DFT results

## LaY2Si6N11 [P4bm]
an optimally tuned hybrid (PBE-based, with a spin-orbit correction) results
min. direct gap minus E_g (optimally tuned hybrid DFT): 0.00 eV

## Ca2V2O7 (calcium pyrovanadate) [C2/m]
r²SCAN results
net magnetic moment μ: 0.0 μB/atom

## ordered GaTiTa0.5Nb0.5O6 [Cmm2]
r²SCAN+rVV10 results
enthalpy of formation: -2.9 eV per atom

## ZrHgCd2 [P4/mmm]
r²SCAN results
volume: 21 Å³ per atom

## NiV2O6 [P21/c]
r²SCAN results
volumetric mass density: 4.70 g cm⁻³
energy relative to competing phases: 28 meV per atom
cohesive energy of the solid: 5.67 eV per atom

## Ti4SiN3 [P-3m1]
r²SCAN results
net magnetic moment μ: 0.0 μB/atom

## TlCuO [R-3c]
r²SCAN+U results
enthalpy of formation: -0.6 eV per atom

## BaLa6In [P4/mmm]
r²SCAN results
enthalpy of formation: -0.1 eV per atom

## BeZrSe [P-3m1]
PBEsol results
incompressibility: 44 GPa

## HfTa3O6 [R-3], (21-34) surface
r²SCAN results
specific surface energy: 1.6 J/m^2

## HgTe6 [C2]
perturbation theory (r²SCAN) results
ε_∞ (AMSET input): 24.4

## Ta2V3Ge [Cmcm]
r²SCAN results
net magnetic moment μ: 0.0 μB/atom

## Y5Ga3 [I4/mcm]
r²SCAN results
volume: 26 Å³ per atom
measured: Y5Ga3 (P4/ncc): volume = 25.85 Å³/atom (diffraction)

## BaBiO2I [I41/amd]
r²SCAN with the gap of HSE06, with independent particles results
film extinction coefficient at 193 nm: 1.43
n_film(193 nm): 2.69

## BeSiN2 (beryllium silicon nitride) [Pmc21], (010)-oriented surface
r²SCAN+rVV10 results
ionization potential (IP): 6.6 eV

## Zn3HfTaN5 [P21], temperature: 300
Boltzmann equation in PET-MAD, on a structure that the potential relaxed and DFT didn't results
fractional contribution of the wave-like channel to κ_ph at T = 300 K from the BTE using a machine-learning potential (MLP): 1.09 %
MLIP-BTE ratio of four-phonon to total scattering for heat-conducting modes at T = 300 K: 5.2 %
phonon mean free path at 50% cumulative lattice thermal conductivity at 300 K (BTE, machine-learning potential): 129.1 nm
lattice contribution to the a-axis thermal conductivity at 300 K (MLFF + BTE): 19.96 W/m·K
κ_ph,b (300 K, MLIP + BTE): 18.90 W/m·K
κ_L,c(300 K) from MLIP + phonon BTE: 16.59 W/m·K

## CaCuO3(110) surface [Pnma]
r²SCAN results
remark: perhaps lowered by a distortion
specific surface energy: 1.0 J/m^2

## Ba6Ag2Zn [Fmmm]
linear response in r²SCAN results
electron-phonon interaction constant λ: 0.38

## BaNb3O8 [Amm2]
r²SCAN results
enthalpy of formation: -3.0 eV per atom

## PaSn4(101) surface [I4/m]
r²SCAN results
work function Φ: 4.2 eV

## ErLuO2(O2) [Cm], temperature: 300
r²SCAN results
lattice thermal conductivity along [001] at 300 K obtained by solving the BTE with r2SCAN force constants: 17.05 W/m·K
κ_L(isotopically pure)/κ_L(natural) − 1 (r2SCAN, 300 K): 0.5 %

## CaBiF6(10-11) surface [R-3]
r²SCAN results
specific surface energy: 0.1 J/m^2

## Sc2Tc3Si [P63/mmc]
r²SCAN results
net magnetic moment μ: 0.0 μB/atom

## Co4GeB [Pnma]
r²SCAN+DMFT at 600 K with a fixed double counting, paramagnetic, from the conductivity under 0.5 eV results
ħω_p (DMFT, σ(ω) integrated from 0 to 0.5 eV): 4.42 eV

## Cs2TlSb3As4 [P212121], (112) surface
r²SCAN+rVV10 results
remark: perhaps lowered by a distortion
specific surface energy: 0.3 J/m^2

## Na4CaBi2 [P21/m]
HSE06+D3 results
net magnetic moment μ: 0.0 μB/atom

## CsCl-type PdIn
r²SCAN, for the best-conducting or the mean polarisation results
remark: above a zero of ε1 at 3.74 eV that is too damped to count
lowest plasmon energy ħω_p (highest-conductivity or averaged polarization): 11.56 eV

## Mg3GaN [Pm-3m]
PBEsol results
volume: 15 Å³ per atom

## GeSi4Se6 [F-43m]
r²SCAN results
net magnetic moment μ: 0.0 μB/atom

## Au3Sn2Si3P6 [I-43m]
r²SCAN results
computed electronic band gap: 0.2 eV

## YCo2B2(105) surface [I4/mmm], non-spin-polarized
PBEsol results
specific surface energy: 2.4 J/m^2

## Ba2Sr3P3H [Cm]
r²SCAN+rVV10 results
volumetric mass density: 4.04 g cm⁻³
cohesive energy of the solid: 3.78 eV per atom